Simulation summary

zinc cyanamide (ZnCN2) [R-3m], ε_[1-100] = -2%, uniaxial by HSE06+BSE -> binding energy of the lowest Q = 0 exciton 0.499 eV, refractive index n at 589 nm with electron-hole interaction 2.224
C9Si7 [P3m1] by PBEsol -> density of states N(E) averaged over approximately EF ± 0.4 eV 0.180 states/eV per atom
NbSn2Se2S4 [C2/m], +1.5% biaxial strain in the (001) plane, other dimensions held by rVV10 -> density of states N(E) averaged over approximately EF ± 0.2 eV 0.343 states/eV per atom, strain energy 3.185 meV atom⁻¹, average in-plane normal stress (+ tensile, − compressive) 1.353 GPa
C6HF2N3O6 [C2], at 1.5 gigapascals by PET-OMat-S+D3(BJ) (machine-learned potential) -> atomic volume 11.2 Å3/atom
Pd4Ag5 [Immm] by HLE17 -> density of states N(E) averaged over approximately EF ± 0.2 eV 0.249 states/eV per atom
MoNi3Ag4 [R3m] by PBEsol -> mass per unit volume 10.29 g/cm³, mean nearest-neighbour (NN) spacing 2.604 Å, lattice parameter a 2.715 Å, length of lattice vector c 53.32 Å, mean bond length between the Mo site and its 12 nearest neighbours 2.807 Å
Au2NiIn [I4/mmm] by HSE06 -> wavenumber of the lowest-lying optical phonon at the Brillouin zone centre (negative if imaginary) 68.23 cm⁻¹
CeCoSi [P4/nmm] by PBEsol -> lattice parameter a 3.951 Å, length of lattice vector c 6.685 Å, mass per unit volume 7.230 g/cm³, mean nearest-neighbour (NN) spacing 2.519 Å, minimum distance from Si to its nearest neighbors 2.308 Å, longest center-to-vertex distance in the Si coordination polyhedron 2.308 Å [experiment: a = 4.057, c = 6.987 Å (tetragonal CeFeSi-type, 300 K, X-ray diffraction)]
BaLi2Si [P63/mmc] by PBEsol -> density of states N(E) averaged over approximately EF ± 0.2 eV 0.293 states/eV per atom
IrPd4RuSi3 [Amm2] by PBEsol -> density of states N(E) averaged over approximately EF ± 0.2 eV 0.592 states/eV per atom, G_Hill 61.29 GPa, VRH Young's modulus 167.8 GPa, VRH Poisson's ratio 0.369, longitudinal acoustic velocity (polycrystalline average) 5.265 km/s, vt (polycrystal) 2.397 km/s
Bi3Co2MnS6 [C2/m] by PBEsol -> computed VBM–CBM gap 0.00 eV
La2SbSe [Fd-3m], +2.4% biaxial strain parallel to (001), zero out-of-plane strain by OFR2 (remark: doubtful: differences from other cells or methods may come from unequal k-meshes, smearings or other settings) -> density of states N(E) averaged over approximately EF ± 0.4 eV 0.511 states/eV per atom
Bi3O9ScTi2 [C2/m] by PBEsol -> atomic volume 12.8 Å3/atom
CoFeNi2 [I-4m2] by RPA@PBEsol (remark: doubtful: it includes the strain energy of another functional's geometry) -> formation energy from the elements -0.04 eV per atom
AgCu4Ir2Ru [R-3m] by SevenNet-0 (machine-learned potential) -> elastic stiffness c11 268.9 GPa, elastic stiffness c12 156.2 GPa, elastic stiffness c13 116.5 GPa, elastic stiffness c33 266.2 GPa, elastic stiffness c44 31.52 GPa
Ag3F7Sn [R3m] by PBEsol -> formation energy from the elements -1.60 eV per atom